Computed values

Compound	Symmetry	System	Theory	Remark	Volume [Å³/atom]	measured
Ni$_{6}$CuCo	P4/mmm, tetragonal	-	DFT (PBEsol)	-	10.5	-
In2AlN2P	P3m1	-	GAM	-	17.5	-
ZrNi2Ge	P63/mmc	+2.4% biaxial strain in the (0001) plane	r2SCAN meta-GGA	-	14.7	-
RhLiZnGa	Pm, monoclinic	+1.5% uniaxial strain parallel to [001]	r2SCAN meta-GGA	-	13.8	-
Mg2ZrTiO6	R3	-	DFT (PBEsol)	-	10.8	-
Ba$_{2}$Pd$_{3}$P$_{3}$	Immm, orthorhombic	-	r2SCAN meta-GGA	-	20.8	-
In$_{5}$GaAlP$_{7}$	R3m, rhombohedral	-	r2SCAN meta-GGA	-	24.1	-
Ta$_{7}$Mo	R-3m, rhombohedral	+1.2% uniaxial strain parallel to [1-100]	DFT (PBEsol)	-	17.4	-
LaAuGa$_{6}$	P4/mmm, tetragonal	under biaxial strain of +1.5% in the (001) plane	DFT (PBEsol)	-	19.8	-
NbMoTe$_{4}$	R3m, rhombohedral	at 1.5 gigapascals	r2SCAN+rVV10	-	25.3	-
ZrS	P4/nmm	-3% biaxial strain in the (110) plane	r2SCAN meta-GGA	-	17.1	unstrained ZrS (P4/nmm): volume = 19.88 Å³/atom (diffraction)
PtSeO$_{4}$	Cmcm, orthorhombic	at 7.5 gigapascals	HSE06 hybrid DFT	-	11.1	-
Ba3SrMg2Si4O14	Cm	+2% uniaxial strain along [010]	rigid-ion Morse (force field)	-	15.5	-
SnPtSSe$_{3}$	Pm, monoclinic	-	rVV10	-	23.5	-
ordered Al$_{0.5}$Ga$_{0.5}$N	P3m1, trigonal	+2.4% uniaxial strain parallel to [11-20]	HSE06 hybrid DFT	-	11.0	-
C$_{6}$H$_{5}$IN$_{2}$	P-1, triclinic	at 4 gigapascals	PET-OMAD-S+D3(BJ) (machine-learned potential)	-	10.0	-
BaZnCd$_{6}$	P4/mmm, tetragonal	under biaxial strain of -1% in the (110) plane	DFT (PBEsol)	-	24.5	-
V$_{2}$Ru$_{3}$	I4/mmm, tetragonal	-	MACE-MPA-0 (machine-learned potential)	-	13.9	-
ScHfRuIn	P4mm	-	HSE06 hybrid DFT	-	19.0	-
Li$_{2}$SnBr$_{6}$	P-31m, trigonal	-	r2SCAN+D3(BJ)	-	27.0	-
L10 CoPt	-	-	HSE06 hybrid DFT	doubtful: it relaxed to a cell whose proportions differ from the given one's by over 8%	14.2	volume = 13.34 Å³/atom (diffraction)
CrV$_{2}$ZnN	P4/mmm, tetragonal	-	SevenNet-0 (machine-learned potential)	-	11.7	-
TaMo$_{2}$S$_{3}$Se$_{3}$	Cm, monoclinic	-	r2SCAN+D3(BJ)	-	19.6	-
CrV$_{2}$MoO$_{6}$	R3, rhombohedral	under biaxial strain of -0.8% in the (0001) plane	DFT (PBEsol)	-	9.5	-